First-principles data

[PBE+D3(BJ)] AgGaSeTe (space group P-6m2) (remark: without LO-TO splitting): ω_max(Γ) = 266 1/cm
[DFT (PBE)] SrSi2 (strontium disilicide) (space group P4332): v_L (polycrystal) = 5.371 km s⁻¹, shear sound speed (polycrystalline) = 2.967 km s⁻¹, Debye characteristic temperature from elastic data = 343.4 K; vs measured: Debye temperature = 380 K (polycrystal, from elastic constants, quoted from Hashimoto et al.)
[r2SCAN meta-GGA] copper zinc aluminum selenide CuZn2AlSe4 (space group I-42m): effective mass of electrons = 0.13 mₑ
[EAM (force field)] intermetallic AlPd6Au (space group P4/mmm): G_VRH = 41.94 GPa, Young's modulus (Voigt–Reuss–Hill average) = 116.0 GPa, elastic tensor component C11 = 199.1 GPa, elastic tensor component C12 = 149.3 GPa, elastic tensor component C13 = 149.7 GPa, elastic tensor component C33 = 198.9 GPa